We ran hybrid DFT (HSE06) on WPtNi (P4/nmm) and found that its formation energy is -0.2 eV/atom.

We ran DFT (r2SCAN) on BeHg2Zn2Se5 (I-4m2) and found that its hole mass (harmonic mean over directions) is 0.195 m_e.

When SrPb2O2Br2 (C2/m) (at the lattice parameters of SrPb2O2Cl2) is calculated with r2SCAN+rVV10, the lowest optical phonon at the zone centre (negative if imaginary) is 39.44 cm⁻¹.

We ran hybrid DFT (HSE06) on α-Ga2O3 (R-3c) and found that its calculated band gap is 4.6 eV. Experiment gives it a band gap of 5.1 eV (α, corundum).

We ran DFT (r2SCAN) on MgCdZnO3 (Cm) (remark: without LO-TO splitting) and found that its highest zone-center phonon is 547 cm-1.

We ran DFT-PBEsol on CuPt3Cd8 (Pm-3m) and found that its longitudinal speed of sound in a polycrystal is 3.181 km/s, its transverse speed of sound in a polycrystal is 1.090 km/s and its elastic Debye temperature is 134.3 K.

We ran DFT (LDA) on CGe2Si5 (I-42m) (+0.75% [110]/[001] shear strain) and found that its energy relative to the unstrained cell is 0.286 meV/atom and its shear stress is 0.716 GPa.

When MnRh2Ga (Fm-3m) (-1.5% uniaxial strain along [001]) is calculated with LDA+SOC, the magnetic moment is 1.0 μB/atom.

We ran hybrid DFT (HSE06) on Ba3CaN2O (P4/mmm) and found that its formation energy is -0.8 eV/atom.

We ran DFT (r2SCAN) on MgYAu2Cd2 (P-3m1) (remark: without LO-TO splitting) and found that its highest zone-center phonon is 227 cm-1.

When LaNiGa5 (P4/mmm) is calculated with DFT (r2SCAN), the calculated band gap is 0.0 eV.

When Rh3PtAl4 (P4/mmm) is calculated with DFT (r2SCAN), the density of states within about 0.2 eV of the Fermi level is 0.400 states/eV per atom.

When Mg2Hg2SSe3 (P3m1) (-3% biaxial strain in the (10-10) plane) is calculated with HISS, the calculated band gap is 1.3 eV.

When Rb2SiH6 (Fm-3m) (at the lattice parameters of Cs2SiH6) is calculated with PET-OMAD-S (machine-learned potential) (remark: without LO-TO splitting), the highest zone-center phonon is 1702 cm-1. Experimentally, unstrained Rb2SiH6 (Fm-3m) has a highest zone-centre phonon of 1742 cm⁻¹ (powder, Raman).

We ran PET-MAD-S 1.6 (machine-learned potential) on In2AlGaS6 (P1) and found that its shear modulus (Hill average) is 18.38 GPa, its Young's modulus (Hill average) is 46.35 GPa, its Poisson's ratio (Hill average) is 0.261, its longitudinal speed of sound in a polycrystal is 3.986 km/s, its transverse speed of sound in a polycrystal is 2.269 km/s and its elastic Debye temperature is 259.9 K.

When Y3Sc2InN6 (P3m1) is calculated with DFT (LDA) (remark: doubtful: it includes the strain energy of another functional's geometry), the formation energy is -1.8 eV/atom.

When V2CrMo2 (I4mm) is calculated with DFT (r2SCAN), the volume is 14 Å³/atom.

When RuRhPtAl3 (Amm2) ((001) plane strained biaxially by +3%, remaining dimensions unchanged) is calculated with r2SCAN+SOC, the density of states within about 0.2 eV of the Fermi level is 0.228 states/eV per atom.

When WVC2 (Amm2) is calculated with PET-OMat-S (machine-learned potential), the bulk modulus is 333 GPa.

We ran DFT (r2SCAN) on Sn3Si7 (I-4m2) (at 1 GPa) and found that its volume is 24 Å³/atom.

When In5P3AsSb (R3m) is calculated with PET-MAD-S 1.6 (machine-learned potential), the bulk modulus is 58 GPa.

When MgY4Se7 (Cm) is calculated with DFT-PBEsol, the calculated band gap is 0.6 eV.

When K2ScF5 (P4/mmm) is calculated with DFT (r2SCAN), the lowest optical phonon at the zone centre (negative if imaginary) is -48.57 cm⁻¹, the mean electronic relative permittivity is 1.896, the long-wavelength refractive index (mean over directions) is 1.377 and the birefringence (extraordinary less ordinary index) is 0.014.

When double perovskite MgLa2GeO6 (ε_[11-20] = +2%, uniaxial) is calculated with hybrid DFT (HSE06), the calculated band gap is 5.9 eV.